First-principles data

- Ga5CoDy [#123]: r²SCAN atomic volume 16.8 A^3/atom
- BaPd2In [Pnma], (102) surface: r²SCAN surface energy γ 0.74 J m-2
- AlInLi2Se4 [#82]: r²SCAN rigidity modulus 17 GPa, elastic modulus 45 GPa
- Ba3SiI2 [#70]: r²SCAN atomic volume 44.6 A^3/atom; vs lab value: volume = 43.50 Å³/atom (diffraction)
- Th2C2Sb [#15]: r²SCAN enthalpy of formation -0.73 eV per atom
- Th3As2N2 [#12]: the RPA on the volume (on r2SCAN's orbitals) volume in the random-phase approximation 22.52 A^3/atom
- Dion–Jacobson phase Nb3Sr2CsO10: HSE06 theoretical lowest direct bandgap 3.42 eV, ρ 5.19 g cm⁻³, ΔE vs. competing phases -8 meV atom⁻¹
- BeHg3S4 [#121]: r²SCAN enthalpy of formation -0.44 eV per atom
- InTi [#123], (201)-oriented surface: r²SCAN work function Φ 3.96 eV
- Ta4MoFe [P4/mmm]: r²SCAN atomic volume 16.4 A^3/atom
- Ir2Ac [#227]: r²SCAN rigidity modulus 61 GPa, elastic modulus 163 GPa
- chalcopyrite AgGaSe2 [I-42d]: r2SCAN+rVV10 ρ 5.69 g cm⁻³, ΔE vs. competing phases -28 meV atom⁻¹, cohesion energy 3.42 eV per atom; vs lab value: density = 5.741 g/cm³ (tetragonal, single crystal), cohesive energy = 3.651 eV per atom (mass spectrometry)